First-principles data

RbIrS2 (space group R-3m) | r2SCAN meta-GGA | mean atomic volume: 21 Å^3/atom
TaNi5 (space group Cmmm) | MACE-MPA-0 (machine-learned potential) | mean atomic volume: 12 Å^3/atom
Ta2V2CN3 (space group Pmm2) | MACE-MPA-0 (machine-learned potential) | mean atomic volume: 10 Å^3/atom
CuAlSe2 (space group Pm), at 0.5 GPa | rVV10 | mean atomic volume: 22 Å^3/atom [experiment: CuAlSe2 (I-42d) at ambient pressure: volume = 21.54 Å³/atom (diffraction)]
Na3Li3H4At2 (space group C222) | r2SCAN meta-GGA | mean atomic volume: 18 Å^3/atom
cubic antiperovskite Ca3GeO (space group Pm-3m) | r2SCAN meta-GGA | mean atomic volume: 21 Å^3/atom [experiment: volume = 21.14 Å³/atom (diffraction)]
ordered Sn0.8Ge0.2Te (space group I4) | r2SCAN meta-GGA | mean atomic volume: 32 Å^3/atom
Sc2CoRu2Ir (space group C2/m) | r2SCAN meta-GGA | mean atomic volume: 16 Å^3/atom
V5Ge (space group Cmmm) | DFT (PBEsol) | mean atomic volume: 13 Å^3/atom
Ag2ZrCl6 (space group R-3) | r²SCAN+D3(BJ) | mean atomic volume: 24 Å^3/atom
HfTiSn (space group I4mm) | PET-OMat-S (machine-learned potential) | mean atomic volume: 20 Å^3/atom
rock-salt InN, +0.5% uniaxial strain along [111] | HSE06 hybrid DFT | mean atomic volume: 13 Å^3/atom [experiment: unstrained InN (P63mc): volume = 15.39 Å³/atom (diffraction)]